DFT results

r2SCAN meta-GGA predicts that NiCoGd3 (C2/m, #12) has a total magnetic moment per atom of 4.5 μ_B/atom. Measurements on it find a net moment of 4.42 μB/atom (in a field of 70 kOe, at 5 K, by magnetisation measurements, on a polycrystal).
r2SCAN meta-GGA gives Al2ScBa3O8 (C2/m, #12) a bulk elastic modulus of 104 GPa.
HSE06 hybrid DFT predicts that MnAl2Sb2P6O24 (P2_1/c, #14) has a computed minimum direct band gap of 4.20 eV and a computed SOC-corrected band gap of 4.21 eV.
r2SCAN meta-GGA gives KYS2O8 (R-3, #148) a hole effective mass in the ab plane of 5.4 m_0 and a hole eff. mass (c direction) of 5.3 m_0.
r2SCAN meta-GGA predicts that NiPt3Cu4 (Immm) has a formation energy from the elements of -0.1 eV/atom.
r2SCAN meta-GGA predicts that V2Sc2Ge2N (I4/mmm, #139) has a plasma energy of 2.09 eV, a root mean square (RMS) electron velocity on the Fermi surface of 2.21 ×10⁵ m/s, a ρ0 × λ of 26.7 ×10⁻¹⁶ Ω m², a plasma frequency along the direction where it is lowest of 1.38 eV, a ħω_p (max) of 2.37 eV and an electrical resistivity times electron mean free path (ρ·λ) for transport along the best axis of 21.3 ×10⁻¹⁶ Ω m².
r2SCAN meta-GGA predicts that KTiTaO5 (Pnma) has an atomic volume of 14 Å³ per atom.
r2SCAN meta-GGA gives La8Ge5Se (I-4, #82) a G-modulus of 27.0 GPa, an E-modulus of 69.4 GPa, a lateral contraction ratio ν of 0.29, a density of 6.31 g/cc, an inverse volume compressibility of 53.9 GPa and an AU of 0.11.